| crystal | space group | case | functional | remark | result | lab value |
|---|---|---|---|---|---|---|
| Rh$_{2}$LaAs$_{2}$ | P4/nmm | (001) in-plane biaxial strain of -1.5% | DFT (r2SCAN) | - | lattice constant a 4.261 Å; lattice constant c 10.11 Å; density 8.950 g/cm³; mean distance to the nearest neighbour 2.628 Å; shortest distance from As to its first shell of neighbours 2.450 Å; longest distance from As to its first shell of neighbours 2.539 Å | unstrained Rh2LaAs2 (tetragonal CaBe2Ge2-type, P4/nmm): a = 4.313, c = 9.879 Å (powder XRD) |
| HMnO$_{2}$ | Pmn2$_{1}$ | - | PBEsol+U | not the ground state | largest spin moment on one atom 3.395 μB | - |
| α-Fe | - | (001) in-plane biaxial strain of -1.5% | DFT (PBEsol) | - | density of states within about 0.2 eV of the Fermi level 0.962 states/eV per atom; mean Fermi velocity 4.021 10⁵ m/s; spin polarisation near the Fermi level 46.22 %; largest spin moment on one atom 2.188 μB | unstrained Fe (α, Im-3m): ordered moment 2.175 μB (for Fe, 300 K, spin moment) |
| WZrTe$_{8}$ | P422 | (110) in-plane biaxial strain of +1% | DFT (PBEsol) | - | density of states within about 0.2 eV of the Fermi level 0.284 states/eV per atom; energy relative to the unstrained cell 1.457 meV/atom; mean in-plane stress, positive in tension 0.841 GPa | - |
| SnGe$_{2}$SiO$_{8}$ | Pmm2 | - | rigid-ion Morse (force field) | - | highest zone-centre vibration of the computed cell 1000 cm⁻¹; energy relative to the Imm2 order 2.727 meV/atom | - |
| Ti4AlN3 | P63/mmc | +1% biaxial strain in the (0001) plane | DFT (PBEsol) | - | lowest optical phonon at the zone centre (negative if imaginary) 68.75 cm⁻¹ | - |
| WTiO$_{5}$ | Pmn2$_{1}$ | - | DFT (PBE) | - | theoretical smallest direct gap 1.629 eV | - |
| hexagonal In2GaAlSe6 | P-6m2 | - | SevenNet-l3i5 (machine-learned potential) | - | lowest optical phonon at the zone centre (negative if imaginary) -118.5 cm⁻¹ | - |